rutile SnO2 (space group P42/mnm), (001) surface, 8.0 Å film
functional: HSE06@PBE
ionization potential (IP): 7.86 eV
expt.: SnO2 (rutile, P42/mnm): ionisation energy 8.5 eV

Fe<sub>6</sub>AlAsN<sub>2</sub> (space group I-42m), Al<sub>Fe</sub><sup>×</sup> (13-fold site), pure-element reservoirs, 40-atom supercell
functional: r²SCAN
remark: doubtful: it includes the strain energy of another functional's geometry
formation energy E<sub>f</sub>: 0.36 eV

BiSbSeTe2 (space group Pm), P substituting for Te (next to 2 Bi and 1 Sb), 25% P
functional: LDA
calculated highest occupied to lowest unoccupied eigenvalue gap: 0.000 eV

ordered In<sub>0.5</sub>Ga<sub>0.5</sub>As (space group P3m1), (11-20)-oriented surface, slab thickness = 8.3 Å
functional: PBEsol
electron affinity (EA): 3.92 eV

hafnium dioxide (space group Pca2<sub>1</sub>), (100)-oriented surface, slab thickness = 7.8 Å
functional: PBEsol
calculated band gap: 4.06 eV
expt.: bulk HfO2 (monoclinic, P21/c): band gap 5.7 eV

ZrSc2Ru3P3 (space group Amm2)
functional: PBE
E<sub>form</sub>: -1.16 eV atom⁻¹

Li3Sb (space group Fm-3m), neutral Sb vacancy, 32-atom cell
functional: LDA
remark: doubtful: the moment doesn't fit the electron count, so bands are partly filled on this k-mesh
calculated widest DOS gap near the Fermi level E<sub>F</sub>: 0.339 eV
calculated highest occupied to lowest unoccupied eigenvalue gap: 0.000 eV
expt.: undoped Li3Sb (β, Fm-3m): band gap 1.25 eV

InSb, (100) film, about 8 Å thick, with P for the outermost Sb
functional: PBEsol
average nearest-neighbour interatomic distance: 2.878 angstrom
distance between the outermost atomic planes: 5.318 angstrom
nearest-neighbour distance from a substitution site to the rest of the slab: 2.732 angstrom